In experiments on Cu3SbSe4 (I-42m), the shear modulus is 19 GPa (298 K), the Young's modulus is 53 GPa (298 K) and the Poisson's ratio is 0.3 (polycrystal, 96.6% dense, 295 K, from measured sound velocities).
Q: What does HSEsol give for famatinite-type Cu3SbSe4?
A: The modulus of elasticity in shear (isotropic) is 28.1 GPa, the isotropic Young's modulus is 74.1 GPa, the isotropic Poisson ratio ν is 0.319, the single-crystal elastic constant C11 is 90.2 GPa, the single-crystal elastic constant C12 is 57.5 GPa and the single-crystal elastic constant C13 is 56.8 GPa.

Experiment gives NaI (Fm-3m) a shear modulus of 8.4 GPa, a Young's modulus of 21.85 GPa (NaCl structure, polycrystal, 298 K, Voigt-Reuss-Hill average of single-crystal constants, from single-crystal elastic constants), a Poisson's ratio of 0.27 (cubic, 293 K, polycrystal average from single-crystal data), a C11 of 30.25 GPa (NaCl structure, single crystal, 298 K, adiabatic, ultrasonic) and a C12 of 9 GPa (cubic, single crystal, 298 K).
Task: estimate the rev-vdW-DF2 result for NaI (Fm-3m).
Answer: modulus of elasticity in shear (isotropic) 9.81 GPa, isotropic Young's modulus 24.7 GPa, isotropic Poisson ratio ν 0.257, single-crystal elastic constant C11 36.4 GPa, single-crystal elastic constant C12 7.2 GPa and single-crystal elastic constant C13 7.2 GPa

Q: What does BEEF-vdW give for PbAlO(BO3) (Pnma)?
A: The modulus of elasticity in shear (isotropic) is 42.4 GPa, the isotropic Young's modulus is 105 GPa, the isotropic Poisson ratio ν is 0.243, the single-crystal elastic constant C11 is 64.9 GPa, the single-crystal elastic constant C12 is 27.6 GPa and the single-crystal elastic constant C13 is 72.2 GPa.

In the lab, Ti2AlC (P63/mmc) shows a shear modulus of 118 GPa, a Young's modulus of 270 GPa (ceramic) and a Poisson's ratio of 0.19.
Task: estimate the r²SCAN+D3 result for 211 MAX phase Ti2AlC.
Answer: modulus of elasticity in shear (isotropic) 128 GPa, isotropic Young's modulus 300 GPa, isotropic Poisson ratio ν 0.172, single-crystal elastic constant C11 335 GPa, single-crystal elastic constant C12 67.9 GPa and single-crystal elastic constant C13 65.6 GPa

As measured, EuTiO3 (Pm-3m) has a Young's modulus of 280 GPa (from the resonant ultrasound elastic moduli of Li et al.), a C11 of 307.2 GPa (cubic perovskite, single crystal, 288 K, resonant ultrasound spectroscopy) and a C12 of 107.1 GPa (at 288 K, by resonant ultrasound spectroscopy, on a single crystal).
Q: What does revPBE+D3 give for EuTiO3 (Pm-3m)?
A: The modulus of elasticity in shear (isotropic) is 105 GPa, the isotropic Young's modulus is 265 GPa, the isotropic Poisson ratio ν is 0.256, the single-crystal elastic constant C11 is 344 GPa, the single-crystal elastic constant C12 is 98.9 GPa and the single-crystal elastic constant C13 is 98.9 GPa.

Measurements on WB (β, orthorhombic Bf CrB-type, Cmcm) find a Young's modulus of 608 GPa.
Q: What does r²SCAN+D4 give for α-WB (I4_1/amd)?
A: The modulus of elasticity in shear (isotropic) is 226 GPa, the isotropic Young's modulus is 563 GPa, the isotropic Poisson ratio ν is 0.245, the single-crystal elastic constant C11 is 610 GPa, the single-crystal elastic constant C12 is 246 GPa and the single-crystal elastic constant C13 is 244 GPa.

Experiment gives ZnO (P63mc) a shear modulus of 45.55 GPa (wurtzite, single crystal, 293 K, Hill average from single-crystal constants, ultrasonic pulse), a Young's modulus of 123 GPa (298 K, isotropic average from single-crystal elastic constants), a Poisson's ratio of 0.357 (zincite), a C11 of 209.7 GPa (single crystal, 300 K), a C12 of 121.1 GPa (zincite, single crystal, 298 K) and a C13 of 105 GPa (wurtzite).
Q: What does BLYP give for wurtzite ZnO (P63mc)?
A: The modulus of elasticity in shear (isotropic) is 45.5 GPa, the isotropic Young's modulus is 121 GPa, the isotropic Poisson ratio ν is 0.331, the single-crystal elastic constant C11 is 185 GPa, the single-crystal elastic constant C12 is 94.9 GPa and the single-crystal elastic constant C13 is 79.8 GPa.

Q: What does r²SCAN give for BaTiSi3O9 (P-6c2)?
A: The modulus of elasticity in shear (isotropic) is 61.9 GPa, the isotropic Young's modulus is 159 GPa, the single-crystal elastic constant C11 is 198 GPa, the single-crystal elastic constant C13 is 83.8 GPa, the single-crystal elastic constant C44 is 59.1 GPa and the single-crystal elastic constant C66 is 64.3 GPa.